CsCuS₄Y₂ (Cmcm) / PBEsol / cell volume per atom: 23.3 Å3/atom
GeO₈Si₂Sn (Cmmm), at 20 GPa / PBEsol / cell volume per atom: 8.7 Å3/atom
KBe2BO3F2 (R32), started as R32 / PBE+D3 / cell volume per atom: 12.0 Å3/atom; vs experiment: volume 11.78 Å³/atom (diffraction)
GaInPSb (Ima2) / PBEsol+D3 / cell volume per atom: 26.9 Å3/atom